Ga5SbAs4 (space group I-4m2) was studied in DFT (r2SCAN), where its hole mass (harmonic mean over directions) equals 0.097 m_e.
Within DFT (r2SCAN), BaHg₂ (space group #74) (cell parameters taken from BaIn₂) (remark: doubtful; without LO-TO splitting) is found to have a highest zone-center phonon frequency of 102 cm-1.
Pt3Ag (space group P-6m2) was studied in r²SCAN+rVV10, where its volume equals 16 Å³/atom. When Pt3Ag (Pm-3m) is measured, the volume is 14.83 Å³/atom (diffraction).
HgZn₅S₆ (space group #156) was studied in r²SCAN+rVV10, where its hole mass (harmonic mean over directions) equals 0.570 m_e.
HgRhF₆ (space group #148) was studied in PBEsol+DMFT, where its largest lasting moment of a d shell in the paramagnet equals 0.909 μB and its largest instantaneous moment of a d shell equals 1.344 μB.
A15 niobium-germanium (+3% [001] uniaxial strain, lateral dimensions fixed) was studied in OFR2, where its density of states within about 0.2 eV of the Fermi level equals 1.233 states/eV per atom and its uniaxial stress, positive in tension equals 7.177 GPa.
zinc-blende gallium(III) nitride (space group #216) (uniaxially strained by +1.5% along [111]) was studied in revPBE0, where its calculated smallest direct gap equals 3.604 eV. Experiment gives unstrained GaN (cubic, F-43m) a band gap of 3.3 eV.
TiRhPtIn (space group #119) (cell parameters taken from ScRhPtIn) was studied in DFT (PBEsol) (remark: doubtful), where its Drude plasma energy (in the basal plane) equals 1.770 eV and its resistivity times mean free path, ρλ (in the basal plane) equals 35.69 10⁻¹⁶ Ω m².
KLiTl₂O₂ (space group #8) was studied in DFT (r2SCAN), where its density equals 6.267 g/cm³, its mean distance to the nearest neighbour equals 2.228 Å, its lattice constant a equals 13.43 Å, its lattice constant b equals 3.437 Å, its lattice constant c equals 5.765 Å and its β of the conventional cell equals 104.1 °.
V₂Nb₂CN₃ (space group #38) was studied in BEEF-vdW, where its density of states within about 0.2 eV of the Fermi level equals 0.533 states/eV per atom.
rock-salt InAs (space group Fm-3m) (-1.5% uniaxial strain along [110]) was studied in DFT (PBEsol), where its density of states within about 0.2 eV of the Fermi level equals 0.552 states/eV per atom, its mean Fermi velocity equals 8.498 10⁵ m/s, its energy relative to the unstrained cell equals 1.267 meV/atom and its uniaxial stress, positive in tension equals -1.160 GPa.
BaMgOPo (space group #186) was studied in DFT (PBEsol), where its calculated band gap equals 1.7 eV.